First-principles data

IrO3Sr (space group Pnma, no. 62), no spin
functional: r2SCAN
atomic volume: 14 Å³/atom

HfIrAs (space group P-62m)
functional: r2SCAN
atomic volume: 16 Å³/atom

barium hexaselenohypodiphosphate (space group P2_1/c, no. 14)
functional: r2SCAN
atomic volume: 30 Å³/atom
expt.: volume = 28.68 Å³/atom (diffraction)

ScSiTe (space group P4/nmm, no. 129)
functional: r2SCAN+rVV10
atomic volume: 21 Å³/atom

CsCu4As2 (space group R-3m)
functional: r2SCAN
atomic volume: 19 Å³/atom

CoIn2Sn (space group P4_2/mnm, no. 136)
functional: r2SCAN
atomic volume: 21 Å³/atom

CoEuP (space group P6_3/mmc, no. 194)
functional: r2SCAN
atomic volume: 18 Å³/atom

double perovskite F6InNaRb2
functional: r2SCAN
atomic volume: 16 Å³/atom